Formula, Space group, Case, experimental value, Theory, Computed energy gap [eV]
orthorhombic Mo2NiB2, -, -, "band gap 0 eV (metallic, no gap)", r²SCAN, 0.00
Pb2SnSe2Te, Imm2, -, -, GLLB-SC, 0.29
HfMoC, P3m1, "(11-20) surface, 7.8 Å film", -, RPBE, 0.00
WS2, P63/mmc, "sheet, 2 layers", "WS2 (monolayer, P63/mmc): optical gap 1.97 eV (monolayer, photoluminescence)", PBE0@PBE, 2.55
Al2CTe, R3m, "(11-20) surface, 3.6 Å film", -, HSE06, 2.25
tetragonal LaVO4, I41/amd, -, "LaVO4 (monoclinic monazite, P21/c): band gap 3.5 eV (powder)", PBEsol, 3.00
cubic ZnTe, -, -, "band gap 2.25 eV (sphalerite, at Γ)", PBE, 1.07
TlTaS3(0 1 0) surface, "Pnma, No. 62", thickness t = 3.5 Å, bulk TlTaS3 (Pnma): optical gap 0.78 eV (at an unstated temperature), rev-vdW-DF2, 1.26
tolbachite (CuCl2), C2/m, -, -, PBE0, 3.09
chalcopyrite AgGaS2(1 1 0) surface, "I-42d, No. 122", thickness t = 10.2 Å, bulk AgGaS2 (I-42d): band gap 2.7 eV, r²SCAN+D4, 2.15
PtPdGeSi(0 1 0) surface, "P2_1/m, No. 11", thickness t = 5.4 Å, -, PBE, 0.00
VNbSe4, "P2/m, No. 10", "atomically thin sheet, 1L", -, vdW-DF-cx, 0.00